DFT results

We ran evGW0@r2SCAN on Hf2H4SeS3 (Cm) and found that its calculated band gap is 2.36 eV.

When Ba3NiO4 (R-3c) (ε_[11-20] = -2.4%, uniaxial) is calculated with r2SCAN+rVV10, the calculated band gap is 1.13 eV.

We ran AM05 on YNi2In4 (I4/mmm) and found that its calculated band gap is 0.00 eV.

We ran HISS on SnTiO3 (R-3m) (in the unit cell of ZnTiO3) (remark: doubtful: a control may not isolate what it is meant to, or may not be quite as described) and found that its calculated band gap is 1.33 eV. As measured, unstrained SnTiO3 (R-3) has a band gap of 1.82 eV (powder, diffuse reflectance).

We ran HSE06+D3(BJ) on ZrMoS3Te (P3m1) (at a pressure of 4 GPa) and found that its calculated band gap is 0.00 eV.

We ran PBEsol on NbPtGa (F-43m) and found that its calculated band gap is 0.48 eV.

When MgLa2FeSe6 (R-3) is calculated with HSE06, the calculated band gap is 0.00 eV.

We ran HSE06 on Cs2SrMnBr6 (Fm-3m) and found that its calculated band gap is 4.78 eV.

We ran HSE12s on niobium monoxide (NbO) (Pm-3m) (ε_[111] = -1%, uniaxial) and found that its calculated band gap is 0.00 eV. In experiments on unstrained NbO (Pm-3m), the band gap is 0 eV (a metal, no gap).

We ran DD-RSH-CAM on calcium indium sulfide (CaIn2S4) (Cccm) (in the unit cell of CaGa2S4) and found that its calculated band gap is 3.49 eV. Experimentally, unstrained CaIn2S4 (Fd-3m) has a band gap of 1.98 eV.

When Hf2SnSe6 (P-3m1) is calculated with HSE06+D3, the calculated band gap is 1.20 eV.

We ran rMGGAC on magnesium telluride (MgTe) (R-3m) and found that its calculated band gap is 2.94 eV. Measurements on MgTe (phase not stated) find a band gap of 3.49 eV.

When Cu2SnCl6 (R3) ((0001) in-plane biaxial strain of -1.5%) is calculated with HSE06+D3(BJ), the calculated band gap is 2.40 eV.

When Ga2Se2S (Cm) (under biaxial strain of -4.5% in the (100) plane, other dimensions fixed) is calculated with HSE06+D3(BJ), the calculated band gap is 1.62 eV.

When Ba2AuO2Br (R-3m) is calculated with HSE06, the calculated band gap is 3.55 eV.

When Zr3SiSe (Cmcm) ((001) in-plane biaxial strain of +2.4%) is calculated with vdW-DF3-opt1, the calculated band gap is 0.00 eV.

We ran optB88-vdW on L10 VIr (P4/mmm) and found that its calculated band gap is 0.00 eV.

We ran GW (G₀W₀@HSE06) on Cu2NiSiO4 (P2/m) (ε_[001] = +0.8%, uniaxial) and found that its calculated band gap is 3.36 eV.

We ran DD-r2SCANH on Rb3PSe4 (I-43m) and found that its calculated band gap is 3.88 eV.

We ran r2SCAN+D4 on NaCuC2 (P4/mmm) (+2% biaxial strain in the (110) plane, other dimensions held) and found that its calculated band gap is 1.11 eV.

When V6RuCo (Pm-3) is calculated with HISS, the calculated band gap is 0.00 eV.

We ran HSE06 on SrLa2HfO6 (R3) and found that its calculated band gap is 5.71 eV.

When CaAuGe (P63/mmc) is calculated with PBEsol, the calculated band gap is 0.00 eV.

We ran WC on MgGeSe2 (R-3m) and found that its calculated band gap is 0.75 eV.